Computed values

According to DFT (r2SCAN), InRuSc2 in Fm-3m, No. 225 has an enthalpy of formation of -0.51 eV/atom.
At the DFT (r2SCAN) level, Cs2Te·3H2O in P3m1, No. 156 shows a mass per unit volume of 3.23 g/cm³ and an E_coh per atom of 3.28 eV/atom.
At the r²SCAN+rVV10 level, InS in R3m shows a volume of 26.3 Å^3/atom. Experimentally, InS (Pnnm) has a volume of 23.29 Å³/atom (diffraction).
According to hybrid DFT (HSE06), Sn3Ca2Te5 in I4/mmm, No. 139 has a calculated minimum direct band gap of 0.72 eV.
At the DFT (r2SCAN) level, Os4Ta in I4/m, No. 87 shows an enthalpy of formation of -0.04 eV/atom.
At the r²SCAN with independent particles and r²SCAN's gap, where absorption reaches 1 per μm level, Lu2CsF7 in Cmmm, No. 65 (gap: own, wavelength: 165, thickness: 500) shows a threshold energy hν for an absorption coefficient of 1 per micron of 7.24 eV.
According to r²SCAN+rVV10, InGe2As3Te in Cm has a mass per unit volume of 5.49 g/cm³, a formation energy ΔEcp relative to the most competing phases of 127 meV/atom and an E_coh per atom of 3.25 eV/atom.
According to DFT (r2SCAN), gold dioxide in P42/mnm, No. 136 has a solar-weighted absorptance of a planar surface of 48 % and a daylight transmittance at a film thickness of 200 nm of 0.0 %.
According to DFT (r2SCAN), CeK2F6 in P-62m, No. 189 has a calculated E_gap of 2.68 eV.
At the DFT (r2SCAN) level, GaCaSi in P-6m2, No. 187 shows a solar-weighted absorptance of a planar surface of 54 %, a −ε1/ε2 at 633 nm of 0.00, a R(633 nm) of 27 %, a daylight transmittance at a film thickness of 10 nm of 43 %, a polarised reflectance contrast ΔR at 633 nm of 5 points and a middle principal plasma frequency normalised by the highest of 1.
At the DFT (PBEsol) level, Cu2Ba2I in P-6m2, No. 187 shows a room-temperature resistivity of 56.1 uOhm cm.
At the r²SCAN+rVV10 level, GaGeSe in P63mc shows a magnetization M of 0.00 μ_B/atom.
At the DFT (r2SCAN) level, Pb2K2Se3 in R3, No. 146 shows a volume of 32.8 Å^3/atom.
At the HSE06, of the electrons alone, at long wavelengths level, HgLiB3O6 in P21/c, No. 14 shows a birefringence Δn of 0.217.
According to r²SCAN+rVV10, CdRb8Br10F40 in I422, No. 97 has a magnetization M of 0.00 μ_B/atom.
At the hybrid DFT (HSE06) level, CaThF6 in P321 shows an enthalpy of formation of -4.15 eV/atom.
According to DFT (r2SCAN), AlAc3S6 in Cmc21, No. 36 has a static relative permittivity of 11.9.
According to DFT (PBEsol), Y2PtZn in Fm-3m has a mass per unit volume of 8.64 g/cm³ and a Fermi-level density of states of 0.44 per eV per atom.
At the r²SCAN, of the electrons alone, at long wavelengths level, scheelite-type ScVO4 in I41/a shows an optical index n of 2.352 and a birefringence Δn of 0.166.
At the DFT (r2SCAN) level, PaRuGa2 in Cmcm shows a mass per unit volume of 10.77 g/cm³, a formation energy ΔEcp relative to the most competing phases of 4 meV/atom, an E_coh per atom of 5.16 eV/atom and a Fermi-level density of states of 0.69 per eV per atom.
According to r²SCAN, from the optical spectrum, InCdMg in P4mm, No. 99 has a Drude plasma frequency of 7.92 eV.
At the r²SCAN+rVV10 level, Pb2In8Sr3Te3 in P4/mmm, No. 123 shows a mass per unit volume of 6.55 g/cm³, an E_coh per atom of 3.22 eV/atom and a Fermi-level density of states of 0.274 per eV per atom.
According to PBE0, K2NbO4H in Cm, No. 8 has a volume of 13.8 Å^3/atom.
At the r²SCAN+D4 level, rhombohedral YOF in R-3m shows an enthalpy of formation of -4.25 eV/atom. Experiment gives it a formation enthalpy of -1235 kJ/mol, or -4.266 eV/atom (powder, 298 K, oxide melt drop solution calorimetry).
According to DFT (r2SCAN), LiCaCd2 in Fm-3m has a mass per unit volume of 4.73 g/cm³, an E_coh per atom of 1.69 eV/atom and a Fermi-level density of states of 0.569 per eV per atom.
According to DFT (r2SCAN), ZrTiN2 in R-3m has a line resistivity at 8 nm linewidth and 300 K (square cross-section, r2SCAN) of 28.2 uOhm cm.
According to r²SCAN+rVV10, alpha-P4S4 in C2/c has a calculated Kane energy parameter of the lowest vertical band-to-band transition of 0.00 eV.
At the DFT (r2SCAN) level, Zn2Ni3Ca in Cmmm, No. 65 shows a mass per unit volume of 6.61 g/cm³, a formation energy ΔEcp relative to the most competing phases of -16 meV/atom, an E_coh per atom of 3.42 eV/atom and a Fermi-level density of states of 0.41 per eV per atom.
According to r²SCAN+rVV10, SnInAuTe4 in I-4, No. 82 has a hole effective mass in the heaviest direction of 0.49 m0, a m*_DOS,h of 0.86 m0, a vertical energy spacing from the valence band edge to the next band below of 0.00 eV and a minimum splitting between the top two valence bands near the VBM of 0.00 eV.
According to phonons alone in PBEsol, at 300 K, Rh2Ni3La in Cmmm, No. 65 has an electron mean free path at 300 K of 4.1 nm.
According to DFT (r2SCAN), Ti4Mo3Zn in P4mm has an enthalpy of formation of -0.13 eV/atom.
At the DFT (r2SCAN) level, Cd2SbSe2I3 in R3m, No. 160 shows a calculated minimum direct band gap of 1.24 eV.